Computed values

PBEsol gives Cd3HgS4 (space group P3m1) (-1% uniaxial strain along [11-20]) a cell volume per atom of 24.9 A^3/atom. r2SCAN+D3(BJ) gives ordered GaTe₀.₇₅Se₀.₂₅ (space group P3m1, no. 156) (+3% uniaxial strain parallel to [0001]) a calculated E_gap of 0.92 eV. PBEsol predicts that cubic perovskite HgCsF₃ (space group Pm3̄m, no. 221) has a ΔHf of -1.99 eV atom⁻¹. SevenNet-0 (machine-learned potential) predicts that CuInPCl (space group P-6m2) has a lowest zone-center optical phonon frequency (negative if imaginary) of -31.14 cm^-1. SevenNet-l3i5 (machine-learned potential) predicts that Pb2RuSnO6 (space group P4/mmm) has a cell volume per atom of 13.4 A^3/atom. PBEsol gives a sheet of TiSSe (remark: doubtful: the k-mesh, or the interpolation on it, may be too coarse) an average in-plane Young's modulus of the sheet of 60.47 N/m. PBE0 predicts that wurtzite InP (space group P63mc) has a calculated E_gap of 1.92 eV. As measured, InP (P63mc) has a band gap of 1.42 eV (nanostructure, 300 K, photoluminescence). PBEsol predicts that HgCdPBr (space group Pmm2, no. 25) (+1.5% [010] uniaxial strain, lateral dimensions fixed) has a ⟨dNN⟩ of 2.546 angstrom, a min. Br–1NN distance of 2.798 angstrom and a largest Br–ligand distance in the first coordination shell of 3.099 angstrom. LDA predicts that Ga₄CuRu (space group Pmmm, no. 47) ((001) biaxial strain, ε = -0.75%) has a cell volume per atom of 14.8 A^3/atom. PBE predicts that cubic calcium difluoride has a cell volume per atom of 14.1 A^3/atom. In the lab, it shows a volume of 13.59 Å³/atom (diffraction). HSE06@PBE predicts that ordered Na₀.₂₅Rb₀.₇₅H (space group C2, no. 5) has a calculated E_gap of 3.83 eV. r2SCAN predicts that WPt (space group P4/mmm) has a cell volume per atom of 15.3 A^3/atom.